compound; space group; method; result; experiment
GaBr3; P21/c; r2SCAN+D3; "lattice constant a 8.855 Å; lattice constant b 5.599 Å; lattice constant c 10.975 Å; cell angle β 107.81 degrees"; -
AlSc₂; P6₃/mmc; rev-vdW-DF2; "lattice constant a 4.870 Å; lattice constant c 6.107 Å"; a = 4.888, c = 6.166 Å (Ni2In type, powder, X-ray diffraction)
HfB2O5; P21/c; GGA-PBE; "lattice constant a 4.424 Å; lattice constant b 6.961 Å; lattice constant c 9.041 Å; cell angle β 90.63 degrees"; a = 4.384, b = 6.905, c = 8.973 Å (X-ray diffraction, on the paper's own axes)
cristobalite-type BPO₄; -; HSE; "lattice constant a 4.388 Å; lattice constant c 6.651 Å"; a = 4.332, c = 6.64 Å (high-cristobalite type, X-ray diffraction)
Cu₃Bi₆S₁₀I; Pnma; RPBE; "lattice constant a 18.164 Å; lattice constant b 4.084 Å; lattice constant c 28.095 Å"; a = 17.476, b = 4.008, c = 27.391 Å (296 K, diffraction, on the paper's own axes)
Mo₂S₃; P2₁/m; optB86b-vdW; "lattice constant a 6.107 Å; lattice constant b 3.187 Å; lattice constant c 8.615 Å; cell angle β 102.58 degrees"; -
InF₃; R3̄c; rev-vdW-DF2; "lattice constant a 5.250 Å; lattice constant c 14.737 Å"; a = 5.41, c = 14.377 Å (diffraction)
stolzite (WPbO₄); -; rev-vdW-DF2; "lattice constant a 5.492 Å; lattice constant c 12.086 Å"; a = 5.44, c = 12.01 Å (tetragonal)
Rb₂In₂Te₆O₁₆; P1̄; optB88-vdW; "lattice constant a 5.805 Å; lattice constant b 7.600 Å; lattice constant c 11.176 Å; cell angle α 80.16 degrees; cell angle β 89.23 degrees; cell angle γ 69.36 degrees"; -
omeiite (OsAs2); Pnnm; vdW-DF3-opt2; "lattice constant a 5.449 Å; lattice constant b 6.227 Å; lattice constant c 3.036 Å"; a = 5.412, b = 6.19, c = 3.013 Å (diffraction, on the paper's own axes)
AuCl₃; P2₁/c; SCAN; "lattice constant a 6.610 Å; lattice constant b 11.163 Å; lattice constant c 6.458 Å; cell angle β 113.55 degrees"; a = 6.57, b = 11.04, c = 6.44 Å (X-ray cell quoted from Acta Cryst. 11, on the paper's own axes)
AlPd₂; Pnma; r²SCAN; "lattice constant a 5.439 Å; lattice constant b 4.081 Å; lattice constant c 7.816 Å"; -
thio-LISICON Li₄GeS₄; -; SCAN; "lattice constant a 14.024 Å; lattice constant b 7.726 Å; lattice constant c 6.157 Å"; a = 14.034, b = 7.755, c = 6.15 Å (diffraction, on the paper's own axes)
1T-ZrS2; P-3m1; optB88-vdW; "lattice constant a 3.678 Å; lattice constant c 5.863 Å"; a = 3.68, c = 5.85 Å (CdI2 type)
TaPbSe₂; P6̄m2; r2SCAN+rVV10; "lattice constant a 3.447 Å; lattice constant c 9.361 Å"; a = 3.45, c = 9.35 Å (alpha phase, hexagonal, X-ray diffraction)
Sn₃Hf₅; P6₃/mcm; HSEsol; "lattice constant a 8.343 Å; lattice constant c 5.657 Å"; a = 8.39 Å (Mn5Si3 type)
trigonal Te; P3121; vdW-DF3-opt2; "lattice constant a 4.373 Å; lattice constant c 6.002 Å"; a = 4.46, c = 5.93 Å (A8)
CsCl-type CsI; Pm3̄m; r2SCANh; lattice constant a 4.617 Å; a = 4.568 Å (CsCl structure, 299 K)
LiNO₃; R3̄c; r2SCAN+D4; "lattice constant a 4.658 Å; lattice constant c 14.865 Å"; a = 4.68, c = 15.23 Å (G0_1 type)
InBr; Cmcm; AM05; "lattice constant a 4.539 Å; lattice constant b 12.219 Å; lattice constant c 4.556 Å"; a = 4.46, b = 12.39, c = 4.73 Å (diffraction, on the paper's own axes)
HoNiSb; F-43m; rev-vdW-DF2; lattice constant a 6.289 Å; a = 6.262 Å (diffraction)
Pb₂RbCl₅; P2₁/c; PBE0; "lattice constant a 9.037 Å; lattice constant b 8.216 Å; lattice constant c 12.722 Å; cell angle β 90.41 degrees"; -
fluorite-type CoSi₂; -; PBE0; lattice constant a 5.293 Å; a = 5.364 Å (cubic)
C15 Al₂Y; -; r²SCAN; lattice constant a 7.858 Å; a = 7.863 Å (powder XRD)